Task: estimate the optB86b-vdW result for demicheleite-(Cl) (BiSCl).
Answer: cell volume per atom 25.7 Å³/atom
In experiments on BiSCl (Pnma), the volume is 25.33 Å³/atom (diffraction).